How well do first-principles methods describe KNi4(PO4)3 (Pnnm)?

Volume
- calculated, r2SCAN+U: 11.86 Å³/atom
- lab: 11.83 Å³/atom (diffraction)